DFT results

When Na2WO4 (Fd-3m) is measured, a = 9.122 Å (cubic spinel, ceramic, 300 K, powder XRD). With PBEsol, we obtain for cubic sodium tungstate a lattice constant a of 9.110 Å, a density of 5.163 g/cm³, a mean distance to the nearest neighbour of 1.959 Å, a shortest distance from W to its first shell of neighbours of 1.787 Å and a longest distance from W to its first shell of neighbours of 1.787 Å. Calculations on Ba1 Mn1 O4 Sc1 (Pnma, orthorhombic) with PBE+U yield a lattice constant a of 6.528 Å, a lattice constant b of 6.139 Å and a lattice constant c of 12.37 Å. With PBE, we obtain for Au2 K3 O2 Rb3 (P-4m2, tetragonal) (+2.4% uniaxial strain parallel to [110]) a lattice constant a of 5.521 Å, a lattice constant c of 10.90 Å, a density of 3.999 g/cm³, a mean distance to the nearest neighbour of 2.943 Å, a shortest distance from K to its first shell of neighbours of 2.640 Å and a longest distance from K to its first shell of neighbours of 2.760 Å. With PBE, we obtain for TaVO5 (Pm) (at 5 GPa) a lattice constant a of 3.778 Å, a lattice constant b of 3.623 Å, a lattice constant c of 6.295 Å, a density of 6.059 g/cm³, a mean distance to the nearest neighbour of 1.828 Å and a shortest distance from V to its first shell of neighbours of 1.669 Å. With PBEsol, we obtain for ordered Ge2.5Si1.5C (R3m, rhombohedral) (biaxially strained by +1.5% in the (0001) plane) a lattice constant a of 3.678 Å, a lattice constant c of 45.25 Å, a density of 4.431 g/cm³, a mean distance to the nearest neighbour of 2.167 Å, a shortest distance from Si to its first shell of neighbours of 2.180 Å and a longest distance from Si to its first shell of neighbours of 2.398 Å. Calculations on ZrTiGe2 (Pmmn) (at 9 GPa) with PBEsol yield a lattice constant a of 3.714 Å, a lattice constant b of 7.380 Å, a lattice constant c of 4.698 Å, a density of 7.334 g/cm³, a mean distance to the nearest neighbour of 2.606 Å and a shortest distance from Ge to its first shell of neighbours of 2.576 Å. In the lab, Ca2 N3 V1 (C2/c) shows a = 5.595, b = 10.41, c = 11.622 Å (powder, 293 K, diffraction, on the paper's own axes). Calculations on Ca2 N3 V1 (C2/c, monoclinic) (biaxially strained by +0.75% in the (001) plane) with PBEsol yield a lattice constant a of 5.584 Å, a lattice constant b of 10.40 Å, a lattice constant c of 11.45 Å, a density of 3.462 g/cm³, a mean distance to the nearest neighbour of 1.989 Å and a shortest distance from V to its first shell of neighbours of 1.740 Å. Calculations on C1 N1 Ta4 (P31m, trigonal) (biaxially strained by +1% in the (0001) plane) with PBEsol yield a lattice constant a of 5.365 Å, a lattice constant c of 9.731 Å, a density of 15.40 g/cm³, a mean distance to the nearest neighbour of 2.161 Å, a shortest distance from N to its first shell of neighbours of 2.152 Å and a longest distance from N to its first shell of neighbours of 2.175 Å. Calculations on ordered Ge2.5Si0.5N4 (R-3m, rhombohedral) with PBEsol yield a lattice constant a of 5.764 Å, a lattice constant c of 14.10 Å, a density of 6.180 g/cm³ and a mean distance to the nearest neighbour of 1.907 Å. With PBE, we obtain for potassium hexahydridoplatinate (K2PtH6) (Fm-3m, cubic) a lattice constant a of 8.173 Å, a density of 3.398 g/cm³, a mean distance to the nearest neighbour of 1.931 Å, a shortest distance from K to its first shell of neighbours of 2.916 Å and a longest distance from K to its first shell of neighbours of 2.916 Å. Calculations on ordered Sn0.5Ge0.5 (P6_3mc, hexagonal) with PBEsol yield a lattice constant a of 4.310 Å, a lattice constant c of 7.085 Å, a density of 5.575 g/cm³, a mean distance to the nearest neighbour of 2.642 Å and a shortest distance from Sn to another atom of 2.642 Å. Calculations on BaSrZrTiO6 (Pmm2) (+3% biaxial strain in the (001) plane) with r²SCAN yield a lattice constant a of 4.201 Å, a lattice constant b of 16.59 Å, a lattice constant c of 4.064 Å, a density of 5.395 g/cm³, a mean distance to the nearest neighbour of 2.134 Å and a longest distance from O to its first shell of neighbours of 2.221 Å. Calculations on B7 In1 N8 (Amm2, orthorhombic) with rev-vdW-DF2 yield a lattice constant a of 2.595 Å, a lattice constant b of 13.18 Å, a lattice constant c of 9.367 Å, a density of 3.135 g/cm³ and a mean distance to the nearest neighbour of 1.482 Å. With PBEsol, we obtain for Co5 Ir1 (C2/m, monoclinic) (+1% uniaxial strain parallel to [100]) a lattice constant a of 8.374 Å, a lattice constant b of 2.535 Å, a lattice constant c of 6.957 Å, a density of 12.07 g/cm³, a mean distance to the nearest neighbour of 2.445 Å and a shortest distance from Ir to its first shell of neighbours of 2.535 Å. With PBEsol, we obtain for Mo2 Pt1 Rh1 (Pmm2, orthorhombic) (biaxially strained by -1.6% in the (100) plane) a lattice constant a of 2.832 Å, a lattice constant b of 4.351 Å, a lattice constant c of 4.705 Å, a density of 14.03 g/cm³, a mean distance to the nearest neighbour of 2.695 Å and a shortest distance from Mo to its first shell of neighbours of 2.689 Å. As measured, unstrained ZrO2 (tetragonal, P42/nmc) has a = 5.11 Å (face-centred fluorite-type cell) and a density of 6.05 g/cm³ (ceramic, Y2O3-stabilised (Y-TZP)). With PBEsol, we obtain for t-zirconia (+3% uniaxial strain parallel to [110]) a lattice constant a of 3.628 Å, a lattice constant c of 5.159 Å, a density of 6.030 g/cm³, a mean distance to the nearest neighbour of 2.086 Å, a shortest distance from Zr to its first shell of neighbours of 2.086 Å and a longest distance from Zr to its first shell of neighbours of 2.086 Å. Calculations on CdHgSe2 (P3m1) (+2.4% uniaxial strain along [1-100]) with PBE yield a lattice constant a of 4.480 Å, a lattice constant c of 7.164 Å, a density of 6.395 g/cm³, a mean distance to the nearest neighbour of 2.702 Å, a shortest distance from Hg to its first shell of neighbours of 2.713 Å and a longest distance from Hg to its first shell of neighbours of 2.723 Å. Calculations on Pb2ZrTiO6 (Pmm2) (+3% biaxial strain in the (001) plane) with PBEsol yield a lattice constant a of 4.133 Å, a lattice constant b of 8.179 Å, a lattice constant c of 4.071 Å and a density of 7.840 g/cm³. With r²SCAN, we obtain for Si4 Ti1 V1 Zr2 (Pmm2, orthorhombic) (pressure: 3 GPa) a lattice constant a of 3.604 Å, a lattice constant b of 7.369 Å, a lattice constant c of 4.790 Å, a density of 5.139 g/cm³, a mean distance to the nearest neighbour of 2.556 Å and a shortest distance from V to its first shell of neighbours of 2.484 Å. With PBEsol, we obtain for As2 Ga1 In2 P1 (Cm, monoclinic) a lattice constant a of 13.74 Å, a lattice constant b of 4.151 Å, a lattice constant c of 5.879 Å, a density of 5.256 g/cm³, a mean distance to the nearest neighbour of 2.457 Å and a β of the conventional cell of 115.2 °. Calculations on Ni1 Si2 Ti1 (P4/mmm, tetragonal) (biaxially strained by +2% in the (001) plane) with PBEsol yield a lattice constant a of 3.852 Å, a lattice constant c of 3.441 Å, a density of 5.293 g/cm³, a mean distance to the nearest neighbour of 2.583 Å, a shortest distance from Si to its first shell of neighbours of 2.583 Å and a longest distance from Si to its first shell of neighbours of 2.724 Å. Calculations on Ba1 O6 Sr1 Zr2 (R3m, rhombohedral) (biaxially strained by +1.5% in the (0001) plane) with PBEsol yield a lattice constant a of 5.966 Å, a lattice constant c of 14.27 Å, a density of 5.703 g/cm³, a mean distance to the nearest neighbour of 2.224 Å, a shortest distance from Zr to its first shell of neighbours of 2.073 Å and a longest distance from Zr to its first shell of neighbours of 2.113 Å. Calculations on Mo1 Nb2 S8 W1 (Cm, monoclinic) with PBE+D3(BJ) yield a lattice constant a of 24.45 Å, a lattice constant b of 3.232 Å, a lattice constant c of 5.602 Å, a density of 5.562 g/cm³, a mean distance to the nearest neighbour of 2.417 Å and a β of the conventional cell of 103.1 °. When unstrained SiC (2H (wurtzite), P63mc) is measured, a = 3.08, c = 5.05 Å. When unstrained SiC (2H wurtzite, P63mc) is measured, the density is 3.2 g/cm³ (single crystal, X-ray density, X-ray diffraction). With PBEsol, we obtain for wurtzite silicon carbide (biaxially strained by +1% in the (0001) plane) a lattice constant a of 3.108 Å, a lattice constant c of 5.040 Å, a density of 3.157 g/cm³, a mean distance to the nearest neighbour of 1.898 Å, a shortest distance from Si to its first shell of neighbours of 1.898 Å and a longest distance from Si to its first shell of neighbours of 1.901 Å. Calculations on As2 Cu1 P2 Pd5 (Fmm2, orthorhombic) (biaxially strained by +1.2% in the (010) plane) with PBEsol yield a lattice constant a of 7.775 Å, a lattice constant b of 8.121 Å, a lattice constant c of 11.13 Å, a density of 7.634 g/cm³, a mean distance to the nearest neighbour of 2.381 Å and a shortest distance from Cu to its first shell of neighbours of 2.375 Å. With PBEsol, we obtain for Mn3 Sn2 V3 (Pm, monoclinic) (pressure: 5 GPa) a lattice constant a of 5.242 Å, a lattice constant b of 4.222 Å, a lattice constant c of 5.337 Å, a density of 8.501 g/cm³, a mean distance to the nearest neighbour of 2.407 Å and a shortest distance from V to its first shell of neighbours of 2.264 Å. Calculations on GaAl3B2N6 (P3m1) with PBE yield a lattice constant a of 2.973 Å, a lattice constant c of 14.57 Å, a density of 3.819 g/cm³ and a mean distance to the nearest neighbour of 1.735 Å. In the lab, Ge (cubic, Fd-3m) at ambient pressure shows a density of 5.323 g/cm³ (298 K). In the lab, Ge (diamond, Fd-3m) at ambient pressure shows a = 5.658 Å (table headed low temperature). Calculations on germanium (Ge) (pressure: 1.5 GPa) with LDA yield a lattice constant a of 5.594 Å, a density of 5.511 g/cm³, a mean distance to the nearest neighbour of 2.422 Å and a shortest distance from Ge to another atom of 2.422 Å. With r²SCAN, we obtain for Ni3 Pd1 Ru4 Si4 (Pm, monoclinic) (+0.5% uniaxial strain parallel to [010]) a lattice constant a of 5.225 Å, a lattice constant b of 3.950 Å, a lattice constant c of 7.235 Å, a density of 8.916 g/cm³, a mean distance to the nearest neighbour of 2.362 Å and a shortest distance from Ru to its first shell of neighbours of 2.320 Å. With PBE+D3(BJ), we obtain for ordered SnS0.5Se1.5 (P3m1, trigonal) a lattice constant a of 3.801 Å, a lattice constant c of 11.84 Å, a density of 5.679 g/cm³ and a mean distance to the nearest neighbour of 2.689 Å. Calculations on Bi2 Se3 Te3 Y2 (Cm, monoclinic) (biaxially strained by -1.5% in the (100) plane) with r2SCAN+D3(BJ) yield a lattice constant a of 20.53 Å, a lattice constant b of 4.177 Å, a lattice constant c of 7.227 Å, a density of 6.559 g/cm³, a mean distance to the nearest neighbour of 2.913 Å and a shortest distance from Te to its first shell of neighbours of 2.974 Å. Calculations on ordered TiSi0.75Ge0.25 (P2/m, monoclinic) (biaxially strained by +2.4% in the (001) plane) with PBEsol yield a lattice constant a of 4.391 Å, a lattice constant b of 3.704 Å, a lattice constant c of 7.391 Å, a density of 4.832 g/cm³, a mean distance to the nearest neighbour of 2.603 Å and a shortest distance from Ge to its first shell of neighbours of 2.650 Å.